Simulation summary

BeMg3S3Se in R3m | PBEsol | volume per atom: 21.2 Å³ per atom
Bi6TeSe5 in P3m1, -0.5% biaxial strain in the (0001) plane | PBE+D3(BJ) | volume per atom: 29.7 Å³ per atom
SrLaGaO4 in I4mm | r2SCAN | volume per atom: 13.4 Å³ per atom
CsCl-type LiAu in Pm-3m | r2SCAN | volume per atom: 14.8 Å³ per atom
WMoO6 in P4/mmm | PET-OMat-S (machine-learned potential) | volume per atom: 14.1 Å³ per atom
VMo2N3 in P-6m2 | SevenNet-0 (machine-learned potential) | volume per atom: 9.8 Å³ per atom
TaTiO4 in Cmmm, +0.75% biaxial strain in the (100) plane | MACE-MPA-0 (machine-learned potential) | volume per atom: 11.6 Å³ per atom
Pb2O3 in Cmcm, -1% uniaxial strain along [100] | PBEsol | volume per atom: 15.1 Å³ per atom; vs experiment: unstrained Pb2O3 (P21/c): volume = 15.28 Å³/atom (diffraction)
cementite-type nickel carbide, uniaxial strain ε = +1.2% along [001] | PET-MAD-S 1.6 (machine-learned potential) | volume per atom: 9.1 Å³ per atom
GaIn2NAs2 in I-4m2 | PET-MAD-S 1.6+D3(BJ) (machine-learned potential) | volume per atom: 21.5 Å³ per atom
Pb4C3Ge in P-4m2 | r2SCAN | volume per atom: 21.8 Å³ per atom
Ge3Si2 in R3m, -1.6% biaxial strain in the (0001) plane | PET-OMAD-S (machine-learned potential) | volume per atom: 21.0 Å³ per atom
GaAl2Sb3 in P3m1 | PBEsol+D3(BJ) | volume per atom: 28.1 Å³ per atom
hexagonal Ni2In | PET-OMat-S (machine-learned potential) | volume per atom: 14.0 Å³ per atom; vs experiment: volume = 12.97 Å³/atom (diffraction)
ordered Na0.8Li0.2F in R-3m, uniaxial strain ε = +0.5% along [0001] | PBEsol | volume per atom: 11.6 Å³ per atom
TaW3Si8 in Cmmm | PBEsol | volume per atom: 13.6 Å³ per atom